Computed values

compound, space group, method, result, expt.
orthorhombic AlFe, Pnma, v2-sregTM, density of states within about 0.2 eV of the Fermi level 0.602 states/eV per atom; spin polarisation near the Fermi level -37.15 %; largest spin moment on one atom 2.090 μB, AlFe (Pm-3m): ordered moment = 0 μB (for Fe)
MnNiS2, R-3m, PET-OMat-S (machine-learned potential), lowest optical phonon at the zone centre (negative if imaginary) 58.08 cm⁻¹, -